Crystal  Space group  System  Functional  Remark  Result  experiment
(010)-oriented RbPd4Se2 surface  Cmmm  -  r2SCAN  -  r2SCAN-calculated adsorption energy E_ads for OH -0.96 eV; r2SCAN-calculated adsorption energy E_ads for OOH 2.20 eV; adsorption energy of OH relative to that of OOH at the r²SCAN level -3.157 eV  -
magnesium zirconate  R-3  ion: Cu, by: interstitial, directions: 1  HSE06 (on a learned potential's structures, which DFT didn't relax again where its forces were small, with any size correction from that potential's own relaxations, and in HSE06's lattice)  -  HSE06 diffusion barrier for interstitial copper along the most favourable path 1.363 eV  -
(010)-oriented TaAsO4 surface  Pnna  -  r2SCAN  -  ionisation energy 6.98 eV  -
SrIr3B2  P6/mmm  -  r2SCAN  -  atomic volume 13.7 Å^3/atom  -
Y5Si2As2  Cmce  -  r2SCAN  -  net magnetic moment μ 0.00 μB/atom  -
Bi12SnO20  I23  -  r2SCAN  -  theoretical bandgap energy 2.85 eV  band gap = 2.86 eV (powder, 295 K, diffuse reflectance)
LuCrO4  I4_1/amd  -  r2SCANh  -  theoretical Eg^dir 1.58 eV; theoretical Eg (with SOC) 1.27 eV; ρ_calc 6.42 g/cm^3; energy above the convex hull of competing phases -14 meV per atom  -
LaNb3O9  P21/m  (10-1) surface  r2SCAN  -  ionisation energy 7.12 eV  -
Pb2Te5  P1  -  HSE06 with spin-orbit coupling where it matters, averaged at 300 K, over all directions  -  average effective mass of holes with the HSE06 hybrid functional 0.41 m₀  -
BaGeN2  Cmce  -  r2SCAN  -  elastic shear modulus 28 GPa; E 77 GPa  -
(001)-oriented Ba2HfO4 surface  I4/mmm  -  the study of adsorption in HSE06+D4 (starting from r2SCAN's structures)  -  HSE06+D4 adsorption energy of fluorine 0.812 eV  -
Sr2La2MgTi3O12  P1  -  the study of doping limits (r2SCAN, against HSE06's band edges)  -  n-type doping limit (E_CBM − EF) 0.54 eV; p-type doping limit above the VBM 1.99 eV  -
CoNiAl2  P4/mmm  -  r2SCAN  -  atomic volume 11.6 Å^3/atom  -
MnPt11Ge24  P2/m  dilute limit of Mn doping  r2SCAN  -  dopant heat of solution ΔH_sol 0.22 eV; dissolution energy per dopant atom at saturation 0.72 eV; impurity relaxation volume Ω_rel -0.7 Å3; dopant–vacancy binding energy 0.36 eV  -
(10-10)-oriented Zr5CuSb3 surface  P6_3/mcm  -  r2SCAN  -  non-dissociative H2 adsorption energy with the r2SCAN functional -0.32 eV  -
(011)-oriented Mn3FeGe2 surface  Ibam  slab: large  r2SCAN  -  r²SCAN ΔE_ads(H) -0.693 eV; r2SCAN-calculated adsorption energy E_ads for CO -1.51 eV; ΔE(H*) − ΔE(CO*) computed with r2SCAN 0.81 eV  -
indium antimonate  Cmmm  -  r2SCAN  -  net magnetic moment μ 0.00 μB/atom  -
(001)-oriented Hf2ReN2 surface  I4/mmm  -  r2SCAN  -  surface energy γ 1.48 J m⁻²  -
Sr5Si2P  I4/mcm  -  r2SCAN  -  ρ_calc 3.53 g/cm^3; energy above the convex hull of competing phases 31 meV per atom; cohesive energy (E_coh) 3.40 eV per atom; electronic DOS g(EF) 0.03 per eV per atom  -
ErIrO4  P21/c  -  r2SCAN  4f moments left out  net magnetic moment μ 0.00 μB/atom  -
Th2Cu  I4/mcm  -  PBEsol  -  ΔEf -0.08 eV per atom  -
BaMg2S3  C2/m  -  r2SCAN+rVV10  -  ρ_calc 3.52 g/cm^3; energy above the convex hull of competing phases 74 meV per atom; cohesive energy (E_coh) 4.38 eV per atom  -
CuHg2BTe4  I-4  -  r2SCAN+rVV10  -  A({001})/A_total from the Wulff construction 0.0 %  -
AgMg2InSe4  Pmn2_1  -  r2SCAN  -  ρ_calc 4.49 g/cm^3; energy above the convex hull of competing phases 7 meV per atom; cohesive energy (E_coh) 3.35 eV per atom  -
MgInCrO4  Imma  -  HSE06  -  theoretical bandgap energy 4.17 eV  -
Zr3GaC  Cmcm  F interstitial (F_{i})  r2SCAN  -  interstitial fluorine binding energy 3.86 eV; partial atomic volume of a single added F atom 6.4 Å3; net spin moment change of the simulation cell after inserting one fluorine atom 0.00 μ_B  -
Ni2AlSi  P2_1  -  r2SCAN  -  ρ_calc 6.25 g/cm^3; energy above the convex hull of competing phases 12 meV per atom; cohesive energy (E_coh) 4.96 eV per atom; electronic DOS g(EF) 0.36 per eV per atom  -
HfVO4  C2/m  -  r2SCAN+U  -  ΔEf -3.13 eV per atom  -
Heusler Co2HfSn  Fm-3m  -  r2SCAN  -  elastic shear modulus 93 GPa; E 236 GPa  -
La5AgTe4  Immm  -  r2SCAN  -  ρ_calc 6.46 g/cm^3; energy above the convex hull of competing phases 28 meV per atom; cohesive energy (E_coh) 4.65 eV per atom; electronic DOS g(EF) 0.66 per eV per atom  -
CaGe(PO4)2  C2/c  -  r2SCAN+U ΔSCF, scaled to measurement  -  estimated lowest 4f→5d absorption energy of Ce³⁺ 3.98 eV  -
Pt5ZnAl2  Cmmm  -  r2SCAN  -  ΔEf -0.83 eV per atom  -